DFT results

| crystal | space group | case | functional | average volume per atom [Å³ per atom] | experiment |
|---|---|---|---|---|---|
| WMoO6 | I4/mmm | +0.75% biaxial strain in the (100) plane | GGA-PBEsol | 14 | - |
| Cu4CoNiSn2 | Amm2 | -1.2% uniaxial strain along [001] | SevenNet-l3i5 (machine-learned potential) | 14 | - |
| rock-salt lanthanum arsenide | - | +3% biaxial strain in the (001) plane | vdW-DF-cx | 31 | unstrained LaAs (Fm-3m): volume = 28.72 Å³/atom (diffraction) |
| In2SbF | P-6m2 | at 2 GPa | rev-vdW-DF2 | 23 | - |
| Ge4SSe2Te | Pm | -0.5% biaxial strain in the (001) plane | rev-vdW-DF2 | 24 | - |
| rhombohedral BiFeO3 | R3c | +1% biaxial strain in the (0001) plane | SevenNet-l3i5 (machine-learned potential) | 13 | unstrained BiFeO3 (R3c): volume = 12.46 Å³/atom (298 K, diffraction) |
| Mg2SnGeO6 | R3 | -1.6% uniaxial strain along [1-100] | GGA-PBEsol | 10 | - |
| γ-titanium monohydride | P42/mmc | - | GGA-PBEsol | 10 | - |
| cubic tin telluride | - | - | vdW-DF-cx | 31 | volume = 31.45 Å³/atom (diffraction) |
| SrNiO2 | Pnma | - | GGA-PBEsol | 12 | SrNiO2 (Cmcm): volume = 14.34 Å³/atom (diffraction) |
| PdNiGe | P63/mmc | - | GGA-PBEsol | 13 | - |
| In7P5As2 | C2 | C2 order with 52% unlike pairs | GFN1-xTB (tight binding) | 27 | - |